Simulation summary

- PdPtAl4 [R-3m], at 7.5 GPa: DFT (LDA) density of states within about 0.2 eV of the Fermi level 0.388 states/eV per atom
- Sr2TiSnO6 [P4/mmm, no. 123]: DFT-PBE (remark: doubtful) hole mass (harmonic mean over directions) 1.138 m_e
- rutile HfO2 [P42/mnm]: DFT (LDA) calculated smallest direct gap 3.953 eV [experiment: HfO2 (monoclinic, P21/c): smallest direct gap = 5.61 eV (powder, 300 K, diffuse reflectance)]
- SnSi11 [P3m1]: DFT-PBEsol calculated band gap 0.0 eV
- Li4GeCS6 [Cm, no. 8]: DFT-PBE (remark: doubtful) hole mass (harmonic mean over directions) 0.919 m_e
- CrF2 [P2_1/c, no. 14], +1.5% [100] uniaxial strain: LAK mean electron mass 2.56 electron masses
- Li2PtCd [F-43m, no. 216]: DFT-PBEsol density of states within about 0.2 eV of the Fermi level 0.306 states/eV per atom, mean Fermi velocity 7.924 10⁵ m/s, shear modulus (Hill average) 15.56 GPa, Young's modulus (Hill average) 43.68 GPa, elastic constant C11 78.63 GPa, elastic constant C12 73.66 GPa
- ZrSn3Se8 [P-3m1], -0.75% biaxial strain in the (0001) plane: DFT (LDA) volume 24 Å³ per atom
- AgCrF3 [I4/mcm, no. 140], ferromagnetic configuration: DFT-PBEsol energy of formation -1.7 eV per atom
- SnCdO2 [P4mm, no. 99]: DFT-r2SCAN calculated band gap 0.8 eV
- Hf2Zr2CN3 [R-3m, no. 166]: SCAN density of states within about 0.2 eV of the Fermi level 0.284 states/eV per atom
- TiSTe [P3m1, no. 156], lattice fixed to that of WSTe: PBE+D3(BJ) (remark: doubtful) density of states within about 0.4 eV of the Fermi level 0.789 states/eV per atom
- MgCdHgTe3 [P3m1, no. 156]: PET-OMAD-S (machine-learned potential) elastic constant C44 7.80 GPa, Poisson's ratio (Hill average) 0.380, longitudinal speed of sound in a polycrystal 2.937 km/s, transverse speed of sound in a polycrystal 1.291 km/s, elastic Debye temperature 133.8 K
- LiSn3O4 [Cmmm, no. 65], pressure: 20 GPa: DFT-PBE volume 12 Å³ per atom
- cubic Cs2NaSbCl6: DFT-PBEsol density 3.387 g/cm³, mean distance to the nearest neighbour 2.868 Å, lattice constant a 10.69 Å, mean distance from the Sb site to its 6 nearest neighbours 2.628 Å [experiment: a = 10.778 Å (X-ray powder diffraction)]
- TaNbS5 [Imma, no. 74]: PW91 calculated band gap 0.0 eV
- wurtzite AlSb [P6_3mc, no. 186]: GW (G0W0 from LDA) calculated smallest direct gap 1.370 eV [experiment: AlSb (zincblende, F-43m): smallest direct gap = 2.22 eV]
- CoPt [Pm-3m, no. 221]: LAK density of states within about 0.2 eV of the Fermi level 0.728 states/eV per atom, mean Fermi velocity 5.026 10⁵ m/s, spin polarisation near the Fermi level -73.16 %, largest spin moment on one atom 2.245 μB [experiment: CoPt (CuAuI type, P4/mmm): ordered moment = 1.6 μB (for Co, ordered)]
- SbGaN2 [P3m1, no. 156]: SevenNet-l3i5 (machine-learned potential) (remark: doubtful: it relaxed to a cell whose proportions differ from the given one's by over 8%) elastic constant C11 242.8 GPa, elastic constant C12 115.1 GPa, elastic constant C13 29.10 GPa, elastic constant C33 80.45 GPa, elastic constant C44 -18.12 GPa
- AlTaO4 [Cmc2_1, no. 36], pressure: 5 GPa: DFT-PBE calculated smallest direct gap 3.157 eV
- CsNiCl3 [P6_3/mmc, no. 194], -1.2% [0001] uniaxial strain: PBEsol+U volume 25 Å³ per atom [experiment: unstrained CsNiCl3 (P63/mmc): volume = 25.93 Å³/atom (100 K, diffraction)]
- Ba3HfTi2O9 [Amm2, no. 38], -2.4% [001] uniaxial strain: DFT-PBEsol volume 13 Å³ per atom
- KNaH2Te2 [Pm]: DFT-PBE energy of formation -0.4 eV per atom
- TaMoN2 [P-3m1, no. 164]: PET-OMat-S (machine-learned potential) shear modulus (Hill average) 204.5 GPa, Young's modulus (Hill average) 511.2 GPa, elastic constant C11 521.5 GPa, elastic constant C12 213.0 GPa, elastic constant C13 227.5 GPa, elastic constant C33 720.7 GPa